First-principles data

In6SbAs5 (P3m1), -3% uniaxial strain along [0001] / r2SCAN meta-GGA / cell parameter a: 4.406 Å / unit cell dimension c: 20.81 Å / mass density: 5.625 g/cc / average nearest-neighbour interatomic distance: 2.629 Å / shortest bond length from As to its first coordination sphere: 2.601 Å / longest As bond length in the first coordination shell: 2.662 Å
monoclinic gallium sesquioxide, +1% uniaxial strain along [010] / DFT (PBE) / theoretical direct band gap: 1.943 eV; vs experiment: unstrained Ga2O3 (β, C2/m): smallest direct gap = 4.9 eV (ARPES)
Sn3C2Ge (P3m1) / PET-OMat-S (machine-learned potential) / K_0: 74 GPa
LiPdGa2 (Fm-3m), +2.4% biaxial strain in the (001) plane, other dimensions held / PET-MAD-S 1.6 (machine-learned potential) / lowest optical phonon frequency at Γ (imaginary shown as negative): 117.0 1/cm
W2TeO9 (Cmmm), -3.6% uniaxial strain along [001], other dimensions held / DFT (PBEsol) / average nearest-neighbour interatomic distance: 1.870 Å / shortest bond length from O to its first coordination sphere: 1.834 Å / longest O bond length in the first coordination shell: 1.910 Å
Li2CaMn3O8 (R-3m) / SevenNet-l3i5 (machine-learned potential) / G_VRH: 42.13 GPa / aggregate Young's modulus Y (VRH): 107.4 GPa / c11: 202.6 GPa / c12: 81.48 GPa / c13: 27.62 GPa / c33: 101.4 GPa
MgAg2SiSe4 (I-4) / MACE-MPA-0 (machine-learned potential) / lowest optical phonon frequency at Γ (imaginary shown as negative): 18.59 1/cm
RbKH2 (P4/mmm) / PBE+SOC / V/N: 26 Å3/atom
nickeline (nickel monoarsenide) / PW91 / formation energy from the elements: -0.2 eV/atom; vs experiment: formation enthalpy = -72 kJ/mol (hexagonal, 298 K)
LiMg7 (P-6m2), -0.5% biaxial strain in the (0001) plane / DFT (PBEsol) (remark: without LO-TO splitting) / highest Γ-point phonon frequency: 285 1/cm
willemite-II Si3N4 (I-43d), +1.6% uniaxial strain along [001] / GFN1-xTB (tight binding) / V/N: 10 Å3/atom; vs experiment: unstrained Si3N4 (P63/m): volume = 10.39 Å³/atom (200 K, diffraction)
MnTe (P63/mmc), at 1 GPa / r2SCAN meta-GGA / maximum local spin moment: 4.119 μB; vs experiment: MnTe (P63/mmc): ordered moment = 4.62 μB (for Mn, at 2 K, by neutron diffraction, on a single crystal)
Mo2Ni (Fm-3m) / DFT-LDA / V/N: 15 Å3/atom
La2CoTiO6 (P4/mmm) / DFT (PBE) (remark: doubtful: it includes the strain energy of another functional's geometry) / formation energy from the elements: -2.9 eV/atom
Ga2PAs (Cm), +3.6% biaxial strain in the (010) plane / DFT (PBEsol) / theoretical electronic band gap: 0.0 eV; vs experiment: unstrained Ga2PAs (alloy, F-43m): band gap = 2.0 eV (300 K)
CoCu (R-3m) / DFT (PBEsol) / formation energy from the elements: 0.1 eV/atom